half-Heusler YbNiBi by r2SCAN+rVV10 => mean atomic volume 22 A^3/atom
TmMg2Sn (P4/mmm) by r2SCAN+rVV10 => mean atomic volume 23 A^3/atom
Ca-Pd-Pt compound Ca3PdPt8 (R3m) by r2SCAN+rVV10 => mean atomic volume 18 A^3/atom
Pb7CuGa16Te16Se16 (C2) by GGA-PBEsol => mean atomic volume 28 A^3/atom
CsTaSBr4 (C2) by HSE06+D3 => mean atomic volume 31 A^3/atom
Mg8Sc15RhO32 (magnesium scandium rhodium oxide) (R-3m) by r2SCAN0 => mean atomic volume 12 A^3/atom
BaY2NiO5 (barium yttrium nickel oxide) (Immm) by r²SCAN => mean atomic volume 14 A^3/atom; vs lab value: volume 13.63 Å³/atom (294 K, diffraction)
Zr-Ir compound ZrIr (Cmcm) by r²SCAN => mean atomic volume 18 A^3/atom; vs lab value: ZrIr (Pm-3m): volume 18.26 Å³/atom (diffraction)
Sr3Zr2O7 (Fmm2) by HSE => mean atomic volume 15 A^3/atom
tetradymite-type Sb2Te2Se (R-3m) by r2SCAN+D4 => mean atomic volume 34 A^3/atom; vs lab value: volume 30.32 Å³/atom (302 K, diffraction)
In32As32F (P-43m), without spin polarization by r²SCAN => mean atomic volume 23 A^3/atom
Zn3BeSe4 (zinc beryllium selenide) (I-42m) by r2SCAN+rVV10 => mean atomic volume 21 A^3/atom
Ti-Mo compound TiMo (Cmmm) by r²SCAN => mean atomic volume 16 A^3/atom
AgBiMo2O8 (C2/m) by r2SCAN+rVV10 => mean atomic volume 13 A^3/atom
RbNdS2 (rubidium neodymium sulfide) (R-3m) by r2SCAN+rVV10 => mean atomic volume 29 A^3/atom; vs lab value: volume 29.06 Å³/atom (293 K, diffraction)
PtGa15Ge4Sb8Te4 (Cm) by r2SCAN+rVV10 => mean atomic volume 27 A^3/atom